DFT results

Q: What does PBEsol+DMFT give for GaCu2AgS4 in Pmn21, no. 31 (uniaxially strained by -2% along [001])?
A: The largest persistent d-electron local moment in the paramagnet is 0.031 μ_B, the maximum equal-time d-shell moment is 0.466 μ_B and the ratio of the quasiparticle effective mass to the band mass is 1.016.

Task: estimate the HSE12s result for Ga5Ru2Sr in Immm, no. 71.
Answer: calculated energy band gap 0.0 eV

Task: estimate the mBEEF result for AgEuTeF in P4/nmm, no. 129 (uniaxially strained by +3% along [110]).
Answer: V/N 23 Å³ per atom

Q: What does DFT (r2SCAN) give for BAl6P2As5 in Imm2 (+0.5% biaxial strain in the (001) plane)?
A: The unit-cell parameter a is 3.880 Å, the lattice parameter b is 3.889 Å, the c-axis length is 38.83 Å, the crystallographic density D_x is 3.452 g/cm^3, the average nearest-neighbor distance ⟨d_NN⟩ is 2.372 Å and the shortest Al nearest-neighbour distance is 2.370 Å.

Q: What does DFT (PBEsol) give for Co3MoSiGe3 in P1, no. 1?
A: The V/N is 13 Å³ per atom.

Q: What does hybrid DFT (HSE06) give for CsAuS2O8 in P-1 (on the lattice of RbAuS2O8)?
A: The calculated energy band gap is 3.6 eV.

Task: estimate the DFT-LDA result for GeC in P63/mmc, no. 194 (remark: without LO-TO splitting).
Answer: top zone-centre optical mode 892 1/cm

Task: estimate the hybrid DFT (HSE06) result for Ca3SiO in Imma, no. 74 (uniaxially strained by +0.5% along [010]).
Answer: V/N 21 Å³ per atom
Experiment gives unstrained Ca3SiO (Pnma) a volume of 20.98 Å³/atom (diffraction).

Task: estimate the DFT (PBEsol) result for Ga2Y2Se in R-3m, no. 166.
Answer: V/N 22 Å³ per atom

Task: estimate the MACE-MPA-0 (machine-learned potential) result for AgLi3I4 in Amm2, no. 38.
Answer: configurational energy (I-42m ordering taken as zero) 0.296 meV/atom

Q: What does TASK give for Pt3Fe4Mn in Pmm2, no. 25 (remark: not the ground state)?
A: The D(E) averaged from about 0.2 eV below to about 0.2 eV above E_F is 0.631 states/eV per atom, the near-E_F spin polarization is -62.44 % and the maximum site-projected spin moment is 3.807 μ_B.

Task: estimate the HSE06+D3(BJ) result for C15H15N3O2 in P-1, no. 2.
Answer: calculated direct gap E_g,dir 2.090 eV and hole conductivity effective mass (directional harmonic mean) 2.613 mₑ

Q: What does MACE-MPA-0 (machine-learned potential) give for Al4In2N5P in P3m1, no. 156?
A: The minimum optical phonon frequency ω_min at the Γ point (imaginary modes negative) is 47.96 1/cm.

Q: What does DFT (r2SCAN) give for Zn3Mg4O7 in R-3m, no. 166 (biaxial ε_∥ = -1%, (0001) plane)?
A: The hole conductivity effective mass (directional harmonic mean) is 1.232 mₑ, the ΔE vs. the undeformed cell is 2.452 meV/atom and the mean in-plane stress σ_∥ (positive = tensile) is -4.018 GPa.

Q: What does PET-OMat-S (machine-learned potential) give for CuRhLa2B2N2 in P-4m2, no. 115?
A: The V/N is 14 Å³ per atom.

Task: estimate the hybrid DFT (HSE06) result for MnPdO4 in P21/c.
Answer: calculated direct gap E_g,dir 1.614 eV and maximum site-projected spin moment 2.873 μ_B